Simulation summary

## KSnSb (#160)
HSE06 hybrid DFT results
calculated direct gap Eg,dir: 0.809 eV

## Y2ScInN4 (#123), (001) in-plane biaxial strain of -1.5%
r²SCAN+D3(BJ) results
calculated direct gap Eg,dir: 0.442 eV

## SbAs3O4F4 (#1)
RS-DDH results
calculated direct gap Eg,dir: 6.434 eV

## TiHf3SSe7 (#156)
HSEsol results
calculated direct gap Eg,dir: 0.823 eV

## Hg3Zn3S4Se2 (P3m1)
HSEsol results
calculated direct gap Eg,dir: 1.115 eV

## PbCd2Te3 (#44)
DD-RSH-CAM results
calculated direct gap Eg,dir: 2.300 eV

## InBN2 (#115)
HSE06 hybrid DFT results
calculated direct gap Eg,dir: 1.997 eV

## Mg2Cd2STe3 (#8)
HSE06 hybrid DFT results
calculated direct gap Eg,dir: 2.049 eV
directionally averaged hole effective mass (harmonic mean): 0.377 m_e

## Ag3SO4F (#215)
HSE06 hybrid DFT results
calculated direct gap Eg,dir: 3.779 eV

## K2CaZrS4 (#10)
DFT (PBEsol) results
calculated direct gap Eg,dir: 1.062 eV

## Be2CdZn3Te6 (P3m1), +4.5% shear strain between [1-100] and [11-20]
r²SCAN+D3(BJ)-ATM results
calculated direct gap Eg,dir: 1.678 eV

## Ga2TeS (#164), applied [1-100]–[0001] shear of +6.75%
GW (G0W0@PBEsol) results
calculated direct gap Eg,dir: 1.447 eV

## orthorhombic Sb2Se3 (Pnma), -3% biaxial strain in the (010) plane, other dimensions held
r²SCAN+D4 results
calculated direct gap Eg,dir: 1.059 eV
measured: unstrained Sb2Se3 (orthorhombic, Pnma): smallest direct gap = 1.17 eV (298 K)

## In3GaTe2SeS (#8), applied [001]–[010] shear of +4.5%
DD-RSH-CAM results
calculated direct gap Eg,dir: 1.476 eV

## GaB3Sb2As2 (Cm), +2% uniaxial strain along [010]
r2SCAN meta-GGA results
remark: doubtful: the gap is so narrow that the bands may be crossed or inverted
calculated direct gap Eg,dir: 0.265 eV

## CuAlS2 (copper aluminum disulfide) (#156)
r2SCAN meta-GGA results
calculated direct gap Eg,dir: 1.903 eV
measured: CuAlS2 (chalcopyrite, I-42d): band gap = 3.5 eV (298 K)

## AlBr2 (#12)
DD-RSH-CAM results
calculated direct gap Eg,dir: 6.030 eV

## GaAl2N3 (P4/nmm), at 5 GPa
DFT-LDA results
calculated direct gap Eg,dir: 2.458 eV
measured: GaAl2N3 (alloy, P63mc): band gap = 4.87 eV (film, optical transmittance and reflectance)

## MgGa2PbN4 (#121), in the MgGa2SnN4 lattice
r²SCANh results
calculated direct gap Eg,dir: 1.696 eV

## Mg2BeS3 (#9), applied [010]–[001] shear of +4.5%
r²SCAN+D3(BJ) results
calculated direct gap Eg,dir: 4.043 eV

## Li2BiSbS4 (P2/m)
TASK results
calculated direct gap Eg,dir: 2.050 eV

## BaBiSe3 (C2/m)
r2SCAN meta-GGA results
calculated direct gap Eg,dir: 1.341 eV

## Mg2PN3 (#36), uniaxial strain ε = -0.5% along [001]
SOGGA11-X results
calculated direct gap Eg,dir: 8.055 eV

## AlClBr2 (#1)
HSE06+D3(BJ) results
calculated direct gap Eg,dir: 5.255 eV

## MgCd2HgTe4 (P-42m), at 2 GPa
r²SCAN+D3(BJ) results
calculated direct gap Eg,dir: 1.246 eV

## Hf3SiO8 (#121)
DD-RSH-CAM results
calculated direct gap Eg,dir: 7.784 eV

## BaCdBiH (#156)
HSE06 hybrid DFT results
calculated direct gap Eg,dir: 0.871 eV

## MgIn2TiO6 (#146)
HSE06 hybrid DFT results
calculated direct gap Eg,dir: 4.433 eV

## AlBN2 (#31)
SCAN+rVV10 results
calculated direct gap Eg,dir: 5.128 eV

## Na3H2At (#139), ε_biax = +2% in the (001) plane, all other strains zero
HSE06 hybrid DFT results
calculated direct gap Eg,dir: 4.366 eV

## LiScSe2 (#164), in the LiScS2 lattice
DFT-LDA results
calculated direct gap Eg,dir: 1.504 eV

## Sr3In2As4 (#12)
HSE06 hybrid DFT results
calculated direct gap Eg,dir: 0.984 eV